Simulation summary

## AsS (C2/c, no. 15), 3 GPa
DFT (LDA) results
atomic volume: 20 A^3/atom
experiment: AsS (C2/c) at ambient pressure: volume = 25.21 Å³/atom (diffraction)

## Al₅N₄As (R3̄m, no. 166)
DFT-PBEsol results
atomic volume: 10 A^3/atom

## HfSnS₄ (C2/m, no. 12), ε_biax = -3% in the (100) plane
HSE06+D3 results
atomic volume: 22 A^3/atom

## Ru₈Si (I4/mmm, no. 139)
DFT-PBEsol results
atomic volume: 13 A^3/atom

## Zn2Hg2SSe3 (P3m1)
DFT-PBEsol results
atomic volume: 25 A^3/atom

## Sn₄SiS₄Se₆ (P3m1, no. 156)
rev-vdW-DF2 results
atomic volume: 24 A^3/atom

## Sn₃O₄ (Pbam, no. 55)
DFT-r2SCAN results
atomic volume: 16 A^3/atom

## triclinic CuWO₄
MACE-MPA-0 (machine-learned potential) results
atomic volume: 12 A^3/atom
experiment: volume = 11.02 Å³/atom (diffraction)

## GaAl₄NAs₄ (Imm2, no. 44)
DFT-PBEsol results
atomic volume: 20 A^3/atom

## GaAl₄BP₆ (Cm, no. 8), [010] axis strained uniaxially by +2%
MACE-MPA-0 (machine-learned potential) results
atomic volume: 20 A^3/atom

## MnCo3Pt2Ni2 (P-4m2), at 4 GPa
DFT-PBEsol results
atomic volume: 12 A^3/atom

## MnSn2TaO8 (Immm)
MACE-MPA-0 (machine-learned potential) results
atomic volume: 12 A^3/atom

## InTaNi2 (P4/mmm)
PET-OMat-S (machine-learned potential) results
atomic volume: 15 A^3/atom

## Ti₂Co₃Zn (R3̄m, no. 166)
BEEF-vdW results
atomic volume: 13 A^3/atom

## C6H4F8N2O6 (P-1), -0.8% biaxial strain in the (100) plane
PET-OMat-S+D3(BJ) (machine-learned potential) results
atomic volume: 11 A^3/atom
experiment: unstrained C6H4F8N2O6 (P-1): volume = 11.69 Å³/atom (293 K, diffraction)

## MgCuSTe (P4/mmm, no. 123), 3 GPa
MS-B86bl results
atomic volume: 19 A^3/atom

## SrAgZn (P6̄2m, no. 189)
DFT-HSE06 results
atomic volume: 26 A^3/atom

## GeBr₄ (I4̄2m, no. 121), 1.5 GPa
r2SCAN+D3(BJ)-ATM results
atomic volume: 30 A^3/atom
experiment: GeBr4 (P21/c) at ambient pressure: volume = 34.68 Å³/atom (93 K, diffraction)

## FeMnNi₃ (Cmcm, no. 63), 2.5 GPa
DFT-PBEsol results
remark: doubtful: it relaxed to a cell whose proportions differ from the given one's by over 8%
atomic volume: 10 A^3/atom

## Fe₇Ga (I4/mmm, no. 139)
DFT-r2SCAN results
atomic volume: 12 A^3/atom

## zinc blende BeTe, ε_biax = +1.6% in the (111) plane
DFT-HSE06 results
atomic volume: 23 A^3/atom

## FePt (Amm2, no. 38)
PET-OMat-S (machine-learned potential) results
atomic volume: 14 A^3/atom
experiment: FePt (P4/mmm): volume = 13.70 Å³/atom (diffraction)

## PdCu₄Ga (F4̄3m, no. 216)
MACE-MPA-0 (machine-learned potential) results
atomic volume: 13 A^3/atom

## H₈TiN₂F₆ (P3̄m1, no. 164), 1 GPa
vdW-DF2 results
atomic volume: 8 A^3/atom
experiment: H8TiN2F6 (P-3m1) at ambient pressure: volume = 8.39 Å³/atom (diffraction)